First-principles data

DFT (PBEsol) gives AgCuAl2S4 in I-4 a min. optical phonon freq. at Γ (imag. as negative) of 54.16 cm^-1.
r2SCAN meta-GGA predicts that LaYAl2O6 in I-42m (at 1.5 GPa) has a calculated electronic band gap of 4.18 eV.
PET-OMAD-S (machine-learned potential) predicts that cubic perovskite CaMoO3 in Pm-3m (at 3 GPa) has a min. optical phonon freq. at Γ (imag. as negative) of -75.80 cm^-1.
MACE-MPA-0 (machine-learned potential) predicts that SrCu2O2 in I41/amd has an E_f of -1.48 eV/atom.
r2SCAN+D3(BJ) gives MgPbCSe in R3m a density of states within about 0.2 eV of the Fermi energy of 0.133 states/eV per atom.
vdW-DF-cx predicts that a freestanding sheet of InSe (both in-plane lattice constants changed by -0.5%) has a calculated minimum direct band gap of 1.841 eV.
LAK gives HfNbCSi in R3m a density of states within about 0.2 eV of the Fermi energy of 0.669 states/eV per atom and a mean carrier speed at the Fermi energy of 3.646 10⁵ m/s.
DFT (PBEsol) predicts that PbSrTi2O6 in Fm-3m (remark: doubtful) has a min. optical phonon freq. at Γ (imag. as negative) of -115.7 cm^-1.
MS2 predicts that δ-VN has a density of states within about 0.2 eV of the Fermi energy of 0.824 states/eV per atom and a mean carrier speed at the Fermi energy of 4.272 10⁵ m/s.
r2SCAN meta-GGA predicts that Cd4Hg2SeS5 in P3m1 (+4.5% isotropic strain within the (11-20) plane) has a calculated minimum direct band gap of 0.208 eV.
PET-OMAD-S (machine-learned potential) predicts that TiMoN2 in P-3m1 has a Voigt–Reuss–Hill shear modulus of 186.7 GPa, a VRH Young's modulus of 465.1 GPa, a c11 of 497.2 GPa, a c12 of 162.4 GPa, a c13 of 203.3 GPa and a c33 of 641.4 GPa.
DFT (PBE) predicts that Pb3Hf3N8 in Imm2 (lattice fixed to that of Zr3Hf3N8) has a Voigt–Reuss–Hill shear modulus of 66.56 GPa, a VRH Young's modulus of 181.3 GPa, a Poisson's ratio (Hill) of 0.362, a longitudinal wave velocity of the polycrystalline aggregate of 5.262 km/s and a transverse elastic wave velocity in the polycrystal of 2.449 km/s.
revPBE+D3(BJ) predicts that HgTe in F-43m (+2.4% uniaxial strain along [001], other dimensions held) has an elastic strain energy of 2.919 meV per atom and a uniaxial stress σ (positive in tension) of 1.109 GPa.
HSE06 hybrid DFT gives zinc-blende AlN a calculated minimum direct band gap of 5.322 eV. As measured, AlN (F-43m) has a smallest direct gap of 5.93 eV (film, spectroscopic ellipsometry).
DFT (PBEsol) predicts that Mo has a length of lattice vector a of 3.132 Å, a ρ of 10.38 g/cm^3 and a nearest-neighbor distance averaged over all atoms of 2.712 Å. As measured, Mo (Im-3m) has a = 3.14 Å (bcc, 293 K) and a density of 10.2 g/cm³ (bcc, 298 K).
rev-vdW-DF2 gives a freestanding sheet of MoReSe4 (+0.75% uniaxial strain along the shortest lattice vector) a density of states within about 0.2 eV of the Fermi energy of 0.473 states/eV per atom, an elastic strain energy of 0.495 meV per atom and an in-plane uniaxial stress (+ tensile, − compressive) of 0.647 N/m.
PW91 predicts that InGaAlN3 in Cmc21 (+1.5% isotropic strain within the (010) plane) (remark: doubtful) has a hole effective mass (harmonic mean over directions) of 0.507 m_0.
DFT (PBEsol) gives Al2PAs in Pmn21 (on the lattice of Ga2PAs) a hole effective mass (harmonic mean over directions) of 0.345 m_0.
mBJ gives forsterite (Mg2SiO4) in Pnma (+1.5% strain along [100], no Poisson relaxation) a calculated electronic band gap of 7.13 eV. Experimentally, unstrained Mg2SiO4 (forsterite, Pnma) has an optical gap of 7.5 eV (single crystal, onset of absorption, possibly excitonic, band gap may be higher, optical transmission).
DFT-LDA predicts that MgZnSe2 in R-3m (at a pressure of 1.5 GPa) (remark: doubtful; without LO-TO splitting) has a highest optical phonon frequency at Γ of 288 cm^-1.
DFT (PBEsol) gives MnCu5 in P2/m a density of states within about 0.2 eV of the Fermi energy of 0.469 states/eV per atom, a spin polarisation of the electronic states near the Fermi level of -34.88 % and a maximum local spin moment of 3.335 Bohr magnetons.
MACE-MPA-0 (machine-learned potential) gives HfSnO4 in R-3m a volume of 11.0 A^3/atom.
HSE06@PBE predicts that WMoS2Se2 in P3m1 (+1% isotropic strain within the (0001) plane) has a calculated electronic band gap of 0.81 eV. Experimentally, WMoS2Se2 (alloy, P63/mmc) has an optical gap of 1.74 eV (nanostructure, UV-Vis absorbance).
DFT (PBEsol) gives B2 NiAl in Pm-3m (+0.75% biaxial strain in the (001) plane) a density of states within about 0.2 eV of the Fermi energy of 0.413 states/eV per atom, a mean carrier speed at the Fermi energy of 7.375 10⁵ m/s, an elastic strain energy of 0.480 meV per atom and an average in-plane stress (σ_xx + σ_yy)/2 (tensile > 0) of 0.978 GPa.